formula & space group & system & method & remark & ionisation energy [eV] & experiment \\
\hline
BiSb3Se2S4 & - & sheet & DFT-PBEsol & - & 5.9 & - \\
rhombohedral CuLiHBr (11$\bar{2}$0) surface & #160 & 7.5 Å film & DFT-PBE & - & 5.1 & - \\
orthorhombic IrSbTe (100) surface & #29 & 16.0 Å film & DFT-PBE & - & 4.8 & - \\
wurtzite InSb & P63mc & (10-10) surface, 12.1 Å film & PBEsol+D3(BJ) & - & 4.5 & InSb (F-43m): ionisation energy = 4.8 eV (photoemission threshold) \\
α-GeSe & Pnma & sheet, 2 layers & DFT (LDA) & - & 4.4 & GeSe (orthorhombic layered, Pnma): ionisation energy = 5.48 eV (XPS) \\
MgZn3S2Te2 & P3m1 & (11-20) surface, 4.2 Å film & DFT-PBE & - & 5.8 & - \\
orthorhombic AsBrSn$_{2}$ & Pmn2$_{1}$ & two-dimensional crystal, 2-layer & DFT (LDA) & - & 5.3 & - \\
Cr$_4$S$_3$OBr$_4$ & - & ultrathin sheet & DFT (LDA) & doubtful & 5.4 & - \\
In$_2$TeSe & - & ultrathin sheet & DFT-PBE & doubtful & 5.4 & - \\
H2NiO2 & P-3m1 & sheet, 1 layer & DFT (LDA) & - & 2.2 & - \\
orthorhombic GaB$_2$N$_3$ (100) surface & #44 & 5.4 Å film & DFT-r2SCAN & - & 6.0 & - \\
ZnWO4 & P2/c & (001) surface, 10.0 Å film & DFT-PBE & - & 7.7 & - \\
monoclinic TiSc$_2$SiO$_7$ (010) surface & #8 & 13.0 Å film & DFT-r2SCAN & - & 6.5 & - \\
Ag3PS4 & Pmn21 & (100) surface, 11.3 Å film & DFT-r2SCAN & - & 5.8 & - \\
monoclinic MoWS$_3$Se & #8 & ultrathin sheet, 1 layer & vdW-DF-cx & doubtful & 5.9 & - \\
InN (10$\bar{1}$0) surface & - & 12.3 Å film & DFT-HSE06 & - & 5.7 & - \\
orthorhombic Ge$_2$SeS & #26 & ultrathin sheet, 3 layers & DFT (LDA) & doubtful & 4.7 & Ge2SeS (alloy, Pnma): ionisation energy = 5.6 eV (XPS) \\
GeBrI & P3m1 & sheet, 3 layers & DFT (LDA) & doubtful & 5.2 & - \\
trigonal SnSiC$_2$ (11$\bar{2}$0) surface & #156 & 6.7 Å film & PBE0@PBE & - & 5.9 & - \\
monoclinic BiSbSeTe$_2$ & #12 & ultrathin sheet, 1 layer & HSE06@PBE & - & 5.3 & - \\
alpha-quartz SiO$_2$ (0001) surface & #154 & 10.9 Å film & DFT-PBEsol & - & 8.4 & SiO2 (amorphous): ionisation energy = 9.4 eV \\
rhombohedral SnPbI$_6$ & #146 & ultrathin sheet, 2 layers & optB88-vdW & - & 6.3 & - \\
trigonal Al$_2$InScN$_4$ (11$\bar{2}$0) surface & #156 & 6.6 Å film & DFT-PBEsol & - & 4.9 & - \\
ScSbTe3 & P2/m & sheet, 3 layers & DFT (LDA) & - & 5.4 & - \\
orthorhombic SnSi$_7$ (010) surface & #35 & 14.3 Å film, hydrogen-capped & DFT-PBEsol & - & 4.3 & - \\
Pb$_3$BrCl$_5$ & - & ultrathin sheet & DFT-HSE06 & - & 8.0 & - \\
rhombohedral Bi$_2$Se$_3$ & - & ultrathin sheet, 1 layer & r²SCAN+D3(BJ) & - & 6.2 & - \\
rhombohedral B$_2$NP (11$\bar{2}$0) surface & #160 & 5.8 Å film & DFT-PBEsol & - & 5.4 & - \\
MgO & - & slab cut parallel to the (001) plane, about 8 Å thick, with Cd for the outermost Mg & PBE+D3 & - & 2.8 & - \\
beta-AlGaO$_3$ (100) surface & #12 & 17.9 Å film & DFT-PBE & - & 7.1 & - \\
rhombohedral Al$_2$O$_3$ (11$\bar{2}$0) surface & #160 & 9.0 Å film & AM05 & - & 6.7 & - \\
Ga$_2$TeSe & - & ultrathin sheet & PBE+D3(BJ) & doubtful & 5.6 & - \\